According to PBE, MgCdZn2S4 (space group P3m1) (-2% uniaxial strain along [0001]) has a conduction-band effective mass of 0.18 m_0. According to PBE, HAlO2 (space group Pnma) (on the lattice of HGaO2) has a directionally averaged hole effective mass (harmonic mean) of 3.373 m_0. According to PET-MAD-S 1.6 (machine-learned potential), pyrite-type ZnSe2 has an isotropic shear modulus μ (Hill approximation) of 34.50 GPa, an aggregate Young's modulus Y (VRH) of 87.57 GPa, an elastic modulus C11 of 95.67 GPa, an elastic modulus C12 of 46.99 GPa and an elastic modulus C44 of 43.58 GPa. At the PBE+D3(BJ) level, InN (space group P-6m2, No. 187) (optimized from the WC prototype) shows a V/N of 13 Å³ per atom. Experiment gives InN (P63mc) a volume of 15.39 Å³/atom (diffraction). At the non-SCC DFTB (tight binding) level, alpha-cristobalite SiO2 (space group P4_12_12, No. 92) (ε_biax = +3.6% in the (001) plane) shows an elastic strain energy of 7.599 meV per atom and a ⟨σ∥⟩ (tension positive) of 2.387 GPa. At the LDA level, Cd2ZnCl6 (space group C2/m, No. 12) (+1.6% biaxial strain parallel to (010), zero out-of-plane strain) shows a conduction-band effective mass of 0.33 m_0. At the SevenNet-0 (machine-learned potential) level, ZrNiSn (space group P-62m, No. 189) shows a bulk modulus B of 124 GPa. At the LDA level, ordered Zr0.5Ti0.5I4 (space group C2, No. 5) (remark: doubtful) shows a conduction-band effective mass of 3.60 m_0.